Computed values

When Sn5S3Se2 (space group R-3m) (on the lattice of Pb5S3Se2) is calculated with r²SCAN, the lowest Γ-point phonon frequency excluding acoustic modes (imaginary reported as negative) is -106.4 1/cm. Measurements on AgAlTe2 (I-42d) at ambient pressure find a volume of 29.31 Å³/atom (diffraction). When chalcopyrite silver aluminum telluride (at 8 GPa) is calculated with GGA-PBEsol, the atomic volume is 27 A^3/atom. When Al2In (space group C2/m) is calculated with GGA-PBEsol, the E_form is 0.1 eV per atom. When kotulskite (palladium monotelluride) (space group P63/mmc) is calculated with HISS, the mean density of states in a window of roughly ±0.2 eV centred on E_F is 0.376 states/eV per atom and the Fermi-surface average of v_F is 7.048 10⁵ m/s.